DFT results

According to GGA-PBEsol, Pt₃AuSb₈ (R-3) has a density of states within about 0.4 eV of the Fermi energy of 0.307 states/eV per atom.
According to PET-OMat-S (machine-learned potential), ReFe₆Ge₆ (P6/mmm) has a formation enthalpy of 0.00 eV per atom.
According to MACE-MPA-0 (machine-learned potential), Mg₂SnZnO₄ (P2/m) (remark: doubtful: the cell is unstable against strain in DFT) has a compression modulus of 106 GPa.
At the PET-OMat-S (machine-learned potential) level, Hf2Ni4ZnGa (P-3m1) (+0.8% uniaxial strain along [1-100]) shows a volume per atom of 14.4 Å3/atom.
At the rev-vdW-DF2 level, Hf₃Ti₂Se₉Te (P3m1) (at 4.5 GPa) shows a density of states within about 0.4 eV of the Fermi energy of 0.281 states/eV per atom.
At the r²SCAN level, HfPo (P6₃/mmc) shows a volume per atom of 25.8 Å3/atom. As measured, it has a volume of 23.95 Å³/atom (diffraction).
According to rMS-RPBEl, Ag₂SrSnSe₄ (I-42m) has a formation enthalpy of -0.63 eV per atom.
At the HISS+SOC level, LaPdSi2 (Cmcm) (remark: doubtful: the k-mesh, or the interpolation on it, may be too coarse) shows a density of states within about 0.2 eV of the Fermi energy of 0.320 states/eV per atom.
According to r²SCAN, Pt₅PdCo₆ (Immm) (+2.4% biaxial strain in the (001) plane) has a density of states within about 0.4 eV of the Fermi energy of 0.802 states/eV per atom, a spin polarisation in the vicinity of the Fermi level of -60.99 %, a maximum atom-resolved spin moment of 2.212 μ_B and a mean in-plane stress σ∥ (positive = tensile) of 2.565 GPa.
According to MACE-MPA-0 (machine-learned potential), gamma-PbGe₄O₉ has a Hill shear modulus of 45.17 GPa, a Young's modulus (Voigt–Reuss–Hill average) of 118.7 GPa, an isotropic Poisson ratio (VRH) of 0.314, a longitudinal sound speed in the polycrystalline material of 5.380 km s⁻¹, a S-wave velocity of the polycrystalline material of 2.804 km s⁻¹ and a Debye temperature from elastic wave velocities of 394.8 K.
According to r²SCAN, AgCuS (Cmcm) (-2% biaxial strain in the (001) plane) has an E_strain of 7.827 meV atom⁻¹ and a mean in-plane stress σ∥ (positive = tensile) of -3.461 GPa.
According to GGA-PBEsol, VAu₂ (Immm) (remark: not the ground state) has a lowest ω_opt(Γ) (< 0 if imaginary) of 117.3 cm-1.